First-principles data

When Cu4Zn (110) [#87] (12.3 Å thick film) is calculated with PBE, the electron work function is 4.3 eV.
When a (10-10)-oriented film of molybdenum monophosphide (thickness ≈ 14 Å, As substituted for the outermost P) is calculated with PBE, the electron work function is 4.6 eV.
We ran PBE on Ni2GeSi (100) [#31] (10.2 Å thick film) and found that its electron work function is 4.7 eV.
When Ga3N2As (100) [#119] (5.3 Å thick film) is calculated with PBE+D3, the electron work function is 4.2 eV.
When a (110)-oriented film of manganese monotelluride (thickness ≈ 10 Å, Cd substituted for the outermost Mn) is calculated with PBEsol, the electron work function is 3.9 eV.
We ran PBE on elemental rhodium (111) (4.4 Å thick film) and found that its electron work function is 5.2 eV. In the lab, the (111) surface of Rh (Fm-3m) shows a work function of 5.46 eV (single crystal, (111) face, recommended value from a review of measurements).
We ran r2SCAN on PdNiSi2 (001) [#11] (17.5 Å thick film) and found that its electron work function is 4.7 eV.
We ran PBEsol+SOC on a (001) film of ScAu2 (about 13 Å thick, with Li for the outermost Au) and found that its electron work function is 3.0 eV.
We ran PBEsol on the (001) surface of α-MoSi2 [I4/mmm] (7.8 Å film) and found that its electron work function is 4.5 eV. In the lab, MoSi2 (I4/mmm) shows a work function of 4.73 eV.
When a 2D sheet of PbHfNP [#160] (2 ML) is calculated with PBEsol (remark: doubtful), the electron work function is 5.2 eV.
When Ti2SiGe3 (100) [#5] (6.5 Å thick film) is calculated with PW91, the electron work function is 4.3 eV.
We ran r2SCAN on LaAu (010) [#63] (5.7 Å thick film) and found that its electron work function is 2.6 eV.
When hafnium digermanide (001) [#63] (3.8 Å thick film) is calculated with vdW-DF, the electron work function is 4.3 eV.
When TiMoNH (11-20) [#160] (4.4 Å thick film) is calculated with PBE, the electron work function is 3.4 eV.
We ran LDA on a sheet of rhombohedral graphite (C) [R-3m] (2 layers) (remark: doubtful) and found that its electron work function is 4.6 eV. Measurements on C (P63/mmc) find a work function of 4.8 eV (film, 7 layers, Kelvin probe force microscopy in ultra-high vacuum).
We ran LDA on a sheet of MoReS4 [Cm] (1 layer) and found that its electron work function is 4.6 eV.
We ran PBE on a (0001)-oriented film of ReFe3 (~10 Å slab cut parallel to {0001} of the hexagonal parent structure, with Os occupying the outermost Fe sites) (remark: doubtful) and found that its electron work function is 5.3 eV.
We ran LDA on the (100) surface of vanadium(IV) oxide(R) (11.3 Å thick film) and found that its electron work function is 6.0 eV. Measurements on VO2 (P21/c) find a work function of 4.81 eV.
When a (001)-oriented film of Ti2Zn (thickness ≈ 11 Å, Hf substituted for the outermost Ti) is calculated with LDA, the electron work function is 4.5 eV.
When ZnAl3C3 (11-20) [#160] (8.4 Å thick film) is calculated with r2SCAN, the electron work function is 4.9 eV.
We ran PBE on a (100)-oriented film of RuCoSi2 (thickness ≈ 9 Å, Pt substituted for the outermost Ru) and found that its electron work function is 4.8 eV.
We ran PBEsol on the (11-20) surface of MoWN2 [P-6m2] (8.5 Å film) and found that its electron work function is 4.5 eV.
When MoRe (10-10) [#166] (4.0 Å thick film) is calculated with PBEsol, the electron work function is 4.0 eV.
When Fe2P-type Pt2Ge (10-10) [#189] (5.9 Å thick film) is calculated with PBE, the electron work function is 5.1 eV.
We ran PBE on ZrTi5N6 (100) [#12] (13.0 Å thick film) and found that its electron work function is 3.0 eV.
We ran rev-vdW-DF2 on a neutral Ge-on-Sb antisite (site 2 of 2) in a sheet of GeSb2Se4 (28-atom cell) (remark: doubtful) and found that its electron work function is 5.4 eV.
When a 2D sheet of SbVS4 [#10] (1 layer thick) is calculated with PBE+D3(BJ) (remark: doubtful), the electron work function is 5.6 eV.
When a 2D sheet of NbSSe [#160] (1 layer thick) is calculated with vdW-DF-cx (remark: doubtful), the electron work function is 5.8 eV.
We ran r2SCAN+rVV10 on a sheet of mackinawite (FeS) [P4/nmm] (3 layers) (remark: doubtful) and found that its electron work function is 5.0 eV.
When PtPd2 (001) [#139] (5.9 Å thick film) is calculated with PBE, the electron work function is 5.1 eV.
We ran PBEsol on orthorhombic platinum monosilicide (001) [#62] (11.8 Å thick film) and found that its electron work function is 4.8 eV. In the lab, PtSi (Pnma) shows a work function of 5.4 eV (300 K).
We ran PBE on rock salt cadmium monosulfide (110) [#225] (5.7 Å thick film) and found that its electron work function is 4.9 eV. In the lab, CdS (wurtzite, P63mc) shows a work function of 4.4 eV (n-type).